Q: What does DFT (PBEsol) give for polar orthorhombic (Pca21) Hf0.5Zr0.5O2 with Mo on 12.5% of the cation sites and compensating vacancies on 6.25% of the cation sites (stress-free, one quasi-random Zr14Hf12Mo4O64 cell) (remark: not checked against measurements)?
A: The lattice constant a is 5.397 Å, the lattice constant b is 4.983 Å and the lattice constant c is 5.085 Å.

Q: What does DFT-LDA give for gadolinium-doped Al$_{0.83}$Sc$_{0.17}$N, rocksalt phase, doping level 2.08% of cation sites (stress-free, one quasi-random Al39Sc8GdN48 cell) (remark: not checked against measurements)?
A: The lattice constant a is 4.125 Å.

Task: estimate the r2SCAN+rVV10 result for Si-doped zinc-blende GaN (6.25% of cation sites) with 2.08% compensating cation vacancies (stress-free, one quasi-random Ga44Si3N48 cell) (remark: not checked against measurements).
Answer: lattice constant a 4.467 Å

Q: What does DFT (PBEsol) give for 12.5% Ce-substituted polar orthorhombic HfO$_2$ (Pca21) with layer-by-layer dopant filling of adjacent cation planes normal to a (stress-free, Hf28Ce4O64 cell)?
A: The lattice constant a is 5.270 Å, the lattice constant b is 5.073 Å and the lattice constant c is 5.092 Å.

Task: estimate the DFT (PBEsol) result for zinc blende AlN with Mg on 4.17% of the cation sites and Si on 4.17% of the cation sites (stress-free, one quasi-random Al44Mg2Si2N48 cell) (remark: not checked against measurements).
Answer: lattice constant a 4.380 Å

Q: What does r2SCAN meta-GGA give for zinc blende AlN with Zn on 8.33% of the cation sites and Hf on 8.33% of the cation sites (stress-free, one quasi-random Al40Zn4Hf4N48 cell) (remark: not checked against measurements)?
A: The lattice constant a is 4.436 Å.

Task: estimate the DFT-LDA result for layered hexagonal Al$_{0.75}$Sc$_{0.25}$N doped with 16.7 cat% Y, held flat (clamped to the wurtzite phase's (0001) plane at 0% biaxial strain, one quasi-random Al28Sc12Y8N48 cell) (remark: not checked against measurements).
Answer: lattice constant a 3.335 Å and lattice constant c 4.547 Å

Q: What does DFT-LDA give for wurtzite AlN with 16.7% Sc on the cation sublattice ((0001) film at -3% biaxial strain, one quasi-random Al40Sc8N48 cell) (remark: not checked against measurements)?
A: The lattice constant a is 3.068 Å and the lattice constant c is 5.085 Å.

Q: What does HSE06 hybrid DFT give for polar Pca2₁ HfO$_2$ with cation-site fractions of 6.25% In and 6.25% Nb (stress-free, one quasi-random Hf28In2Nb2O64 cell) (remark: not checked against measurements)?
A: The lattice constant a is 5.250 Å, the lattice constant b is 5.027 Å and the lattice constant c is 5.062 Å.

Q: What does r2SCAN meta-GGA give for layered hexagonal (held flat) Al0.83Sc0.17N with In on 4.17% of the cation sites (stress-free, one quasi-random Al38Sc8In2N48 cell) (remark: not checked against measurements)?
A: The lattice constant a is 3.380 Å and the lattice constant c is 4.267 Å.

Task: estimate the HSE06 hybrid DFT result for wurtzite ZnO with 8.33% Ca on the cation sublattice (stress-free, one quasi-random Zn44Ca4O48 cell) (remark: not checked against measurements).
Answer: lattice constant a 3.293 Å and lattice constant c 5.241 Å

Q: What does r2SCAN+rVV10 give for wurtzite AlN with Be on 12.5% of the cation sites and Ti on 12.5% of the cation sites (stress-free, one quasi-random Al36Be6Ti6N48 cell) (remark: not checked against measurements)?
A: The lattice constant a is 3.111 Å and the lattice constant c is 4.895 Å.

Q: What does r2SCAN+rVV10 give for layered h-GaN (constrained flat) with 50% Sc on the cation sublattice and the dopants restricted to every other c-plane (stress-free, Ga24Sc24N48 cell)?
A: The lattice constant a is 3.540 Å and the lattice constant c is 4.476 Å.

Task: estimate the r2SCAN+rVV10 result for ZnO:Li,Ga (8.33 and 8.33 cat%, respectively), layered hexagonal structure with the layers fixed flat (stress-free, one quasi-random Zn40Li4Ga4O48 cell) (remark: not checked against measurements).
Answer: lattice constant a 3.399 Å and lattice constant c 4.416 Å

Q: What does DFT (PBEsol) give for wurtzite GaN with Mg on 25% of the cation sites and Zr on 25% of the cation sites (stress-free, one quasi-random Ga24Mg12Zr12N48 cell) (remark: not checked against measurements)?
A: The lattice constant a is 3.355 Å and the lattice constant c is 5.179 Å.

Experimentally, Al3Sc (Pm-3m) has a = 4.1 Å (Cu3Au type).
Q: What does r2SCAN meta-GGA give for the Al-Sc compound Al$_3$Sc (space group Pm$\bar{3}$m) (L12 structure)?
A: The lattice constant a is 4.083 Å.

Task: estimate the DFT-LDA result for layered hexagonal (held flat) Al0.75Sc0.25N with B on 8.33% of the cation sites (clamped to the wurtzite phase's (0001) plane at -2% biaxial strain, one quasi-random Al32Sc12B4N48 cell) (remark: not checked against measurements).
Answer: lattice constant a 3.123 Å and lattice constant c 4.591 Å

Task: estimate the r2SCAN+rVV10 result for dysprosium-doped AlN, rocksalt phase, doping level 8.33% of cation sites (stress-free, one quasi-random Al44Dy4N48 cell) (remark: not checked against measurements).
Answer: lattice constant a 4.137 Å

Task: estimate the DFT (PBEsol) result for layered hexagonal AlN doped with 41.7 cat% Sc, held flat (clamped to the wurtzite phase's (0001) plane at -1% biaxial strain, one quasi-random Al28Sc20N48 cell) (remark: not checked against measurements).
Answer: lattice constant a 3.285 Å and lattice constant c 4.494 Å

Task: estimate the r2SCAN+rVV10 result for zinc blende Al0.67Sc0.33N with Mg on 4.17% of the cation sites and O on 4.17% of the anion sites (stress-free, one quasi-random Al30Sc16Mg2N46O2 cell) (remark: not checked against measurements).
Answer: lattice constant a 4.540 Å

Measurements on GaCu2Sc (Fm-3m) find a = 6.158 Å (diffraction).
Task: estimate the RPBE result for Heusler GaCu$_2$Sc (space group Fm$\bar{3}$m).
Answer: lattice constant a 6.269 Å

Q: What does r2SCAN meta-GGA give for wurtzite GaN with 4.17% Zn and 4.17% Sn on the cation sublattice (stress-free, one quasi-random Ga44Zn2Sn2N48 cell) (remark: not checked against measurements)?
A: The lattice constant a is 3.200 Å and the lattice constant c is 5.209 Å.

Q: What does r2SCAN meta-GGA give for wurtzite Al0.67Sc0.33N with La on 8.33% of the cation sites ((0001) film at 0% biaxial strain, one quasi-random Al28Sc16La4N48 cell) (remark: not checked against measurements)?
A: The lattice constant a is 3.334 Å and the lattice constant c is 5.114 Å.

In the lab, Mg0.5Cd0.5Ag (Fm-3m) shows a = 6.639 Å (diffraction).
Q: What does r2SCAN meta-GGA give for ordered Mg$_{0.5}$Cd$_{0.5}$Ag (space group Fm$\bar{3}$m)?
A: The lattice constant a is 6.6408 Å.

Q: What does DFT (PBEsol) give for wurtzite Al$_{0.75}$Sc$_{0.25}$N with 2.08% Zn and 2.08% Hf on the cation sublattice (stress-free, one quasi-random Al34Sc12HfZnN48 cell) (remark: not checked against measurements)?
A: The lattice constant a is 3.237 Å and the lattice constant c is 5.006 Å.

Q: What does DFT-LDA give for a rutile cell of 16 TiO$_2$ formula units in which 1 N and 1 F occupy O sites (lowest arrangement found, stress-free, space group Fmm2, the ideal rutile cell's axes a ≤ b) (remark: not checked against measurements)?
A: The lattice constant a is 4.560 Å, the lattice constant b is 4.560 Å, the lattice constant c is 2.926 Å, the volume per formula unit is 30.42 Å³ and the largest deviation of a cell angle from 90° is 0.4 degrees.

Measurements on LaAl4 (I4/mmm) find a = 4.43 Å (BaAl4 type).
Task: estimate the r2SCAN meta-GGA result for the La-Al compound LaAl$_4$ (space group I4/mmm).
Answer: lattice constant a 4.360 Å and lattice constant c 11.162 Å

Task: estimate the HSE06 hybrid DFT result for wurtzite GaN with Zn on 2.08% of the cation sites and O on 2.08% of the anion sites (stress-free, one quasi-random Ga47ZnN47O cell) (remark: not checked against measurements).
Answer: lattice constant a 3.187 Å and lattice constant c 5.180 Å

Experiment gives TaN (P-6m2) a = 2.925, c = 2.876 Å (δ, WC type, N-deficient, TaN0.80-TaN0.90).
Task: estimate the RPBE result for theta-TaN (space group P-6m2).
Answer: lattice constant a 2.9643 Å and lattice constant c 2.9129 Å

Task: estimate the r2SCAN+rVV10 result for wurtzite GaN with Nd on 25% of the cation sites (stress-free, one quasi-random Ga36Nd12N48 cell) (remark: not checked against measurements).
Answer: lattice constant a 3.363 Å and lattice constant c 5.366 Å

Q: What does DFT-LDA give for polar orthorhombic (Pca21) HfO$_2$ with Fe on 12.5% of the cation sites and compensating vacancies on 3.12% of the O sites (stress-free, one quasi-random Hf28Fe4O62 cell) (remark: not checked against measurements)?
A: The lattice constant a is 5.172 Å, the lattice constant b is 4.961 Å and the lattice constant c is 4.997 Å.

Q: What does DFT (PBEsol) give for AlN:Ca,Hf (25 and 25 cat%, respectively), layered hexagonal structure with the layers fixed flat (stress-free, one quasi-random Al24Ca12Hf12N48 cell) (remark: not checked against measurements)?
A: The lattice constant a is 3.583 Å and the lattice constant c is 4.463 Å.